Calculated properties

TiZrSb (space group I4/mmm) by HSE06 hybrid DFT → DOS within ~0.4 eV of EF 0.619 states/eV per atom, ω_max(Γ) of the simulation cell 282.9 1/cm
LaCu5 (space group F-43m) by PET-OMat-S (machine-learned potential) → softest optical mode frequency at q = 0 (negative if unstable) 77.43 1/cm
Zr4C2SbS (space group P-6m2) by GGA-PBEsol (remark: doubtful: the average over energy may be far from the value at the Fermi level itself, and can even change the other way) → DOS within ~0.2 eV of EF 0.344 states/eV per atom
monoclinic strontium tungstate (space group P2/c) by GGA-PBEsol (remark: without LO-TO splitting) → top zone-centre optical mode 889 1/cm; vs measured: SrWO4 (I41/a): highest zone-centre phonon 921 cm⁻¹ (room-temperature Raman scattering)